Computed values

Formula	Symmetry	Case	Functional	Result	experimental value
Ag2CoSnO4	C2/m	spins alternating (001) planes	PBE	volume 14 Å3/atom	-
SnMoSe4	P-6m2	-	r2SCAN+rVV10	ΔH_f -0.3 eV per atom	-
thallium calcium chloride	Pm-3m	-	HSE06	theoretical electronic band gap 5.0 eV	-
rhombohedral barium metatitanate	-	+1% biaxial strain in the (0001) plane	PET-MAD-S 1.6+D3(BJ) (machine-learned potential)	total energy per atom referenced to zero strain 2.465 meV atom⁻¹; average in-plane normal stress (+ tensile, − compressive) 2.983 GPa	-
matlockite (PbFCl)	-	-3% biaxial strain in the (100) plane	HSE06@PBE	theoretical minimum direct band gap 4.532 eV	unstrained PbFCl (P4/nmm): band gap = 5.2 eV (single crystal, reflection spectroscopy)
InGaP2	P3m1	+2.4% biaxial strain in the (0001) plane, other dimensions held	r2SCAN	softest optical mode frequency at q = 0 (negative if unstable) 68.38 cm^-1	-
tetragonal LaOCl	P4/nmm	-3% biaxial strain in the (001) plane	PBE	softest optical mode frequency at q = 0 (negative if unstable) 112.9 cm^-1; ⟨ε_∞⟩ 4.280; direction-averaged n(0) 2.069; optical birefringence (extraordinary minus ordinary) -0.071	-
Pb2FeTa6O18	Cm	-	r2SCAN	magnetization M 0.1 Bohr magnetons per atom	-
Rb2CaZnF6	P4/mmm	-	PBEsol	volume 16 Å3/atom	-
Au3Ni3Sn2	P-6m2	-	PBE	electronic density of states near the Fermi level (within about 0.2 eV) 0.691 states/eV per atom	-
Sr2HfTiO6	Fm-3m	+2.4% biaxial strain in the (001) plane	PBE	electron effective mass m* 0.70 m0	-
LaLuF6	P2/m	-	PBEsol	shear modulus (VRH average) 33.78 GPa; polycrystalline Young's modulus (Hill) 88.29 GPa; Voigt-Reuss-Hill Poisson ratio ν_VRH 0.307; isotropic aggregate V_P 4.612 km s⁻¹; isotropic aggregate V_S 2.434 km s⁻¹; Debye characteristic temperature from elastic data 324.4 K	-
PbSnSSe	R3m	+0.8% biaxial strain in the (0001) plane	LDA	total energy per atom referenced to zero strain 0.860 meV atom⁻¹; average in-plane normal stress (+ tensile, − compressive) 0.666 GPa	-
Li3CrGe2	C2/c	-	PBE	magnetization M 0.0 Bohr magnetons per atom	-
Ni3PdSi4	Pm	-1.2% uniaxial strain along [010]	PBEsol	a 5.241 angstrom; unit-cell parameter b 3.352 angstrom; lattice parameter c 5.699 angstrom; density 6.548 g/cm³; ⟨d_NN⟩ 2.298 angstrom; shortest Si–neighbor distance in the first coordination shell 2.235 angstrom	-
Sn4S5Se3	Cm	-	PET-OMat-S (machine-learned potential)	bulk modulus B 34 GPa	-